Computed values

Crystal, Space group, Case, Theory, Remark, Result, observed
Cs₂Li₂TiO₄, P1̄, -, DFT (r2SCAN), without LO-TO splitting, maximum zone-center phonon frequency (no LO-TO splitting) 774 cm^-1, -
Sc₂TeSe₂, Immm, absolute temperature 600 K, r2SCAN+rVV10, -, phonon frequency below which 50% of the heat is carried 56 cm^-1; phonon frequency below which 90% of the heat is carried 153 cm^-1, -
RbAs, P2₁2₁2₁, absolute temperature 300 K, r2SCAN+rVV10, -, cubic force at classical thermal amplitudes (% of harmonic) 27; four-phonon percentage of the total scattering rate of heat-carrying phonons 10; tunnelling contribution as a percentage of thermal conductivity 20, -
InAsSe, Pnma, -, r2SCAN+rVV10, -, mean on-site interatomic force constant (IFC) for In 132 N/m; mean on-site interatomic force constant (IFC) for As 124 N/m; mean on-site interatomic force constant (IFC) for Se 108 N/m, -
Zn₂GeTe₄, I4̄2m, holes, r2SCAN with spin–orbit coupling, "The undoped crystal's own electrons and holes change the coefficient by 10 μV/K or more up to 10¹⁸ per cm³ at 600 K and up to 10¹⁹ at 900 K, and the second set's often at heavier doping and lower temperature too. Those values hang on the gap, and on giving electrons and holes the same relaxation time. r2SCAN usually makes a gap too narrow. HSE06 gives these bands a gap of 0.88 eV", thermoelectric power at 600 K and a carrier density of 1e+18 cm⁻³ 462 uV/K; thermoelectric power at 600 K and a carrier density of 1e+19 cm⁻³ 382 uV/K; thermoelectric power at 600 K and a carrier density of 1e+20 cm⁻³ 197 uV/K; thermoelectric power at 600 K and a carrier density of 1e+21 cm⁻³ 68 uV/K, -
Ba₄PtO₆, R3̄c, -, DFT (r2SCAN), -, calculated VBM–CBM gap 2.2 eV, -
ErAgSn, P6₃mc, negative charge carriers (e⁻), hybrid DFT (HSE06), -, thermoelectric power at 300 K and a carrier density of 1e+18 cm⁻³ -11 uV/K; thermoelectric power at 300 K and a carrier density of 1e+19 cm⁻³ -11 uV/K; thermoelectric power at 300 K and a carrier density of 1e+20 cm⁻³ -11 uV/K; thermoelectric power at 300 K and a carrier density of 1e+21 cm⁻³ -12 uV/K, -
PdSe, P42/m, electrons, r2SCAN with spin–orbit coupling, "The undoped crystal's own electrons and holes change the coefficient by 10 μV/K or more up to 10²⁰ per cm³ at 300 K, up to 10²⁰ at 600 K and up to 10²⁰ at 900 K, and the second set's often at heavier doping and lower temperature too. Those values, of which some even have their sign reversed, hang on the overlap, and on giving electrons and holes the same relaxation time. r2SCAN can close a real gap. HSE06 gives these bands a gap of 0.29 eV", thermoelectric power at 600 K and a carrier density of 1e+18 cm⁻³ -9 uV/K; thermoelectric power at 600 K and a carrier density of 1e+19 cm⁻³ -13 uV/K; thermoelectric power at 600 K and a carrier density of 1e+20 cm⁻³ -45 uV/K; thermoelectric power at 600 K and a carrier density of 1e+21 cm⁻³ -64 uV/K, -
LaMgON, Pca2₁, -, DFT (r2SCAN), -, wavenumber of the most intense infrared band 225 cm^-1; IR intensity of the most intense mode 459 km/mol; total infrared intensity 4151 km/mol; maximum polar-mode LO frequency ωLO 658 cm^-1, -
Gd₂NBr₃, P1̄, absolute temperature 600 K, r2SCAN+rVV10, -, phonon frequency below which 50% of the heat is carried 26 cm^-1; phonon frequency below which 90% of the heat is carried 471 cm^-1, -
Ba₂VO(PO₄)₂, C2/c, -, r2SCAN+U, -, spontaneous polarization 0.0 μC/cm2, -
tetragonal inverse spinel zinc germanate, -, -, DFT (r2SCAN), -, enthalpy of formation -1.8 eV/atom, -
Sr₃Ga₂N₄, C2/c, holes, r2SCAN with spin–orbit coupling, -, maximum power factor divided by relaxation time at 300 K 7.1 ×10¹⁰ W/(m K² s); maximum power factor divided by relaxation time at 600 K 16 ×10¹⁰ W/(m K² s); maximum power factor divided by relaxation time at 900 K 25 ×10¹⁰ W/(m K² s), -
Rb₂LiPO₄, Cmc2₁, absolute temperature 300 K, DFT (r2SCAN), -, lattice contribution to the thermal conductivity parallel to a 1.8 W/(m K); phonon thermal conductivity along b 0.90 W/(m K); lattice thermal conductivity κl in the c direction 1.1 W/(m K), -
CdS (cadmium(II) sulfide), P6₃mc, -, r2SCAN and r2SCAN+rVV10, -, maximum polar-mode LO frequency ωLO 300 cm^-1, "CdS (wurtzite, P63mc): zone-centre LO phonon = 306 cm⁻¹"
NbSe3, P21/m, at 600 K, r2SCAN+rVV10, -, cubic force at classical thermal amplitudes (% of harmonic) 21; four-phonon percentage of the total scattering rate of heat-carrying phonons 7; tunnelling contribution as a percentage of thermal conductivity 10, -
h-BN-type magnesia, -, holes, r2SCAN with spin–orbit coupling, -, thermoelectric power at 300 K and a carrier density of 1e+18 cm⁻³ 521 uV/K; thermoelectric power at 300 K and a carrier density of 1e+19 cm⁻³ 325 uV/K; thermoelectric power at 300 K and a carrier density of 1e+20 cm⁻³ 146 uV/K; thermoelectric power at 300 K and a carrier density of 1e+21 cm⁻³ 47 uV/K, -
Y₂WO₆ (yttrium oxytungstate), P2/c, -, DFT (r2SCAN), without LO-TO splitting, maximum zone-center phonon frequency (no LO-TO splitting) 836 cm^-1, -
GdNbO₄ (gadolinium niobate), P2/c, -, DFT (r2SCAN), -, "calculated smallest direct band-gap energy Eg,dir 4.09 eV", "GdNbO4 (monoclinic fergusonite, C2/c): band gap = 4.93 eV (powder, UV-vis diffuse reflectance)"
ThGeO₄ (thorium germanate), I4₁/amd, -, DFT (r2SCAN), -, high-frequency dielectric constant 3.72; ε_ion 9.95; RI 1.93; double refraction 0.078; below-gap reflectance 0.101; electronic polarizability 9.80 Å³ per formula unit, "refractive index = 1.954 (at 589 nm, along c, polarizing microscope)"
rhombohedral lanthanum aluminum oxide, -, -, DFT (r2SCAN), -, average linear CTE at 100 K 3.4 ppm/K; average linear CTE at 200 K 6.3 ppm/K; average linear CTE at 300 K 8.0 ppm/K; average linear CTE at 400 K 8.9 ppm/K; average linear CTE at 500 K 9.4 ppm/K; average linear CTE at 700 K 9.9 ppm/K, "linear thermal expansion coefficient = 10 10⁻⁶/K (rhombohedral perovskite, approximate value)"
SrMg₂P₂, P3̄m1, -, r2SCAN with spin–orbit coupling, -, intrinsic conductivity normalised by the relaxation time τ at 900 K 0.00022 ×10¹⁸ per Ω m s, -
Ta₂Rh₂GaSb, I4̄2d, holes, HSE06 with spin–orbit coupling, -, thermoelectric power at 600 K and a carrier density of 1e+18 cm⁻³ 669 uV/K; thermoelectric power at 600 K and a carrier density of 1e+19 cm⁻³ 472 uV/K; thermoelectric power at 600 K and a carrier density of 1e+20 cm⁻³ 288 uV/K; thermoelectric power at 600 K and a carrier density of 1e+21 cm⁻³ 159 uV/K, -
CaSn2N2, R-3m, -, r2SCAN+rVV10, -, ω_max 574 cm^-1; highest long-wavelength LO phonon frequency ωLO 573 cm^-1; ⟨ωph⟩ 263 cm^-1; Debye temperature from the first moment of the phonon density of states 504 K; maximum phonon gap width Δω_max 31 cm^-1; zero-point vibrational energy 48.9 meV per atom, -